1. Fe2Al4O9 in P-3c1: HSE06 formation energy -2.65 eV/atom
2. LiSnCl3 in R3c, No. 161: r2SCAN formation energy -1.51 eV/atom
3. SrMgF4 in C2/c: r2SCAN formation energy -3.99 eV/atom
4. Ti6ON2 in P-31m, No. 162: r2SCAN formation energy -1.62 eV/atom
5. Rb2Mg3H8 in R-3m, No. 166: r2SCAN formation energy -0.27 eV/atom
6. Ti3Tc2Al in P4/mmm, No. 123: r2SCAN formation energy -0.58 eV/atom
7. 3C-SiC: r2SCAN formation energy -0.30 eV/atom; vs expt.: formation enthalpy -73.1 kJ/mol (give or take 0.033, at 298 K)
8. HfSiO4 in I41/amd, No. 141: HSE06 formation energy -3.31 eV/atom; vs expt.: formation enthalpy -2050.6 kJ/mol (hafnon (zircon structure), 298 K, drop solution calorimetry)
9. spinel MnCr2S4: r2SCAN formation energy -1.11 eV/atom
10. Sc6Ni2Si in Immm, No. 71: PBEsol formation energy -0.45 eV/atom
11. Cd3MnTe4 in Pmm2, No. 25: r2SCAN+rVV10 formation energy -0.52 eV/atom
12. LiNb2O5 in P1, No. 1: r2SCAN formation energy -2.74 eV/atom
13. Ca2PbO4 in Pbam: r2SCAN+rVV10 formation energy -2.43 eV/atom
14. Sc3GaO6 in R-3, No. 148: r2SCAN formation energy -3.40 eV/atom
15. Sc2Ir6C in Fm-3m, No. 225: r2SCAN formation energy -0.66 eV/atom
16. SrYRh4 in F-43m, No. 216: r2SCAN formation energy -0.51 eV/atom
17. CrVS3 in P-1, No. 2: r2SCAN formation energy -1.10 eV/atom
18. Mg2NbN3 in C2/c, No. 15: r2SCAN formation energy -1.24 eV/atom
19. Mn7Fe in Im-3m: r2SCAN formation energy 0.05 eV/atom
20. NaBaTeF in P4/nmm: r2SCAN+rVV10 formation energy -2.53 eV/atom
21. CsBeAsO4 in Pna21: r2SCAN formation energy -2.10 eV/atom
22. YAlS3 in Ama2, No. 40: r2SCAN+rVV10 formation energy -1.79 eV/atom
23. LaBi2O4Cl in P4/mmm, No. 123: r2SCAN formation energy -2.18 eV/atom
24. CaSbO2I in P21/m, No. 11: r2SCANh formation energy -2.01 eV/atom